DFT results

Calculations on Br4 Co1 Cr3 S4 (space group No. 38) with rev-vdW-DF2 yield a net magnetization of 0.75 μB per atom.

With DFT (PBE), we obtain for Co4 Mo1 Nb1 (space group No. 216) a net magnetization of 0.50 μB per atom.

Calculations on Nb1 O4 Ti1 (space group No. 123) with DFT (PBEsol) yield a net magnetization of 0.16 μB per atom.

Calculations on a (100) film of Co1 Fe1 Ni1 (about 12 Å thick ({0001} on the underlying hexagonal axes), with Pt for the outermost Co) with DFT (PBEsol) yield a net magnetization of 1.24 μB per atom.

With r2SCAN meta-GGA, we obtain for O8 Ti3 W1 (space group No. 21) a net magnetization of 0.13 μB per atom.

Calculations on a Fe1 Ni1(010) slab (space group No. 65) (16.1 Å film) with DFT (PBE) yield a net magnetization of 1.67 μB per atom.

Calculations on Co3 Fe2 Ni2 Pd1 (space group No. 47) with r2SCAN meta-GGA yield a net magnetization of 1.62 μB per atom.

With HSE06@PBE, we obtain for Mo1 Rb4 S1 Se3 (space group No. 160) a net magnetization of 0.22 μB per atom.

Calculations on a L10 NiPt(110) slab (space group No. 123) (7.7 Å film) with DFT (PBE) yield a net magnetization of 0.54 μB per atom.

Calculations on D019 MoCo3 (space group P63/mmc) with DFT (PBEsol) yield a net magnetization of 0.22 μB per atom.

With DFT-LDA, we obtain for a sheet of S4 Sn1 V1 (space group No. 12) (1 layer) a net magnetization of 0.12 μB per atom.

With DFT (PBEsol), we obtain for In1 N1 Nd3 (space group No. 221) a net magnetization of 2.13 μB per atom.

Calculations on a Co1 Fe1 Te2(100) slab (space group No. 44) (3.9 Å film) with DFT (PBEsol) (remark: doubtful) yield a net magnetization of 0.41 μB per atom.

With DFT (PBE), we obtain for a Cu3Au-type Ni₃Pt(111) slab (8.4 Å film) a net magnetization of 0.64 μB per atom.

With DFT (PBEsol), we obtain for Cd2 Cu1 Mg2 O6 Zn1 (space group No. 8) a net magnetization of 0.08 μB per atom.

Calculations on a (010) film of CrMnAs2 (about 12 Å thick (on the ordered crystal's own axes), with Mo for the outermost Cr) with r2SCAN meta-GGA yield a net magnetization of 0.94 μB per atom.

In the lab, Fe0.6Ni0.4 (alloy, Fm-3m) shows a saturation moment per atom of 1.8 μB (experimental value quoted from Swartzendruber et al.). With DFT (PBEsol), we obtain for Fe3 Ni2 (space group No. 166) a net magnetization of 1.86 μB per atom.

With r2SCAN meta-GGA, we obtain for a Co1 Ge1 Ru1 Si1(100) slab (space group No. 4) (13.9 Å film) a net magnetization of 0.17 μB per atom.

Calculations on 2H-vanadium(IV) sulfide (space group No. 194) with DFT-LDA yield a net magnetization of 0.00 μB per atom.

In experiments on Fe1 Pd3 (Cu3Au type, Pm-3m), the saturation moment per atom is 1 μB (approximate value). With DFT (PBE), we obtain for Fe1 Pd3 (space group No. 47) a net magnetization of 1.01 μB per atom.

With r²SCAN+rVV10, we obtain for the (110) surface of CoRu (space group P4/mmm) (3.6 Å film) (remark: doubtful) a net magnetization of 1.31 μB per atom.

Experimentally, LaCrGe3 (P63/mmc) has a saturation moment per atom of 0.24 μB (hexagonal, magnetization). With r2SCAN meta-GGA, we obtain for LaCrGe3 (space group P63/mmc) a net magnetization of 0.33 μB per atom.

With PW91, we obtain for a R-manganese(IV) oxide(001) slab (7.0 Å film) (remark: not the ground state) a net magnetization of 1.00 μB per atom.

With LDA (VWN), we obtain for a Cu3Au-type MnPt₃(111) slab (11.3 Å film) a net magnetization of 1.09 μB per atom.